Computed values

Mg3O12SrTlV3 (Imma) by r²SCAN => theoretical density 4.54 g/cm^3, cohesive energy of the solid 5.59 eV atom⁻¹
CaCdMg4Pd (Cmcm) by r²SCAN => magnetic moment per atom 0.00 μB/atom
nickel chromate (Cmcm) by r2SCAN+U => rigidity modulus 54 GPa, E-modulus 133 GPa
AgCuO3 (Cc) by HSE06 => ΔE_f 0.02 eV atom⁻¹
niobium disulfide (P63/mmc) by r2SCAN+rVV10 => magnetic moment per atom 0.00 μB/atom
BeC2Cr (I-42d) by HISS => calculated E_g (HISS) 0.10 eV, offset of the lowest direct gap above the band gap calculated with HISS 1.12 eV
LuPtSn (P-62m) by r²SCAN => ΔE_f -1.13 eV atom⁻¹
Ba3O (P63/mcm) by r2SCAN+rVV10 => transport spin polarization (negative if minority spins dominate) 17 %, Fermi velocity (RMS average) 3.07 10⁵ m/s, lowest intraband plasma frequency over all polarization directions 1.99 eV, product of bulk resistivity and electron mean free path 31.8 10⁻¹⁶ Ω m², resistivity × electron MFP, best axis 23.4 10⁻¹⁶ Ω m², ρ_0λ along the worst transport axis 38.7 10⁻¹⁶ Ω m²
BiLaOSe2 (P4/nmm) by r2SCAN+rVV10 => LTC in the direction of easiest heat flow at 300 K from the phonon Boltzmann equation at the r2SCAN level 3.83 W/(m·K), r²SCAN+vdW ratio κ_ph(50 nm grains)/κ_ph(bulk) at 300 K 81 %
InAlP2 (P-42c) by r2SCAN+rVV10 => rigidity modulus 42 GPa, E-modulus 107 GPa
Cs2Cu2GeSe4 (Ibam), (101) slab by r²SCAN => E_surf 0.19 J/m2
CsF6NaSn (Pbcn) by r²SCAN => cell volume per atom 17.2 Å³/atom [observed: volume = 17.40 Å³/atom (diffraction)]
B4Mo2PSc (P-6m2) by r²SCAN => theoretical density 6.17 g/cm^3, E_hull (compound itself excluded from the hull) 89 meV/atom, cohesive energy of the solid 6.10 eV atom⁻¹, DOS at the Fermi level 0.36 per eV per atom
α-tin selenide, carriers: electrons by a thermal average over PBEsol's bands (fitted to HSE06's, with spin-orbit coupling) => electron conductivity effective mass (HSE06) 0.260 m_0
As2CoFe2P4 (P21/c) by r²SCAN => theoretical density 6.09 g/cm^3, E_hull (compound itself excluded from the hull) 42 meV/atom, cohesive energy of the solid 4.07 eV atom⁻¹
Ca3LaSn4 (Pmm2), gap: HSE06, wavelength: 365, period: 100, width: 30, height: 150 by Meep, on r2SCAN => WGP ER (λ = 365 nm) 27.4 dB, wire grid polarizer transmission (365 nm) 66 %
Hg3I2Te2 (C2), (101) slab by r2SCAN+rVV10 => ionization potential (IP) 5.92 eV
Ga6O (R-3m), spin-restricted by HSE06 => ΔE_f -0.34 eV atom⁻¹
F3MgNZn2 (P4/mmm) by HSE06 => calculated energy band gap 3.45 eV
Sr2AgSc2Ge2VO12 (Ibca) by TASK => calculated energy difference ΔE_g between the smallest direct and fundamental band gaps in TASK 0.03 eV
FeNi2Pt (Cmcm), (001) slab by r²SCAN => work function 5.11 eV
BMoS (P-3m1) by r²SCAN => ΔE_f -0.59 eV atom⁻¹
Gd2W4O15 (P21/c) by HSE06, on the structure from r2SCAN => electronic dielectric constant 3.17
HfO4Se (C2/c) by HSE06 => calculated direct gap E_g^dir 5.58 eV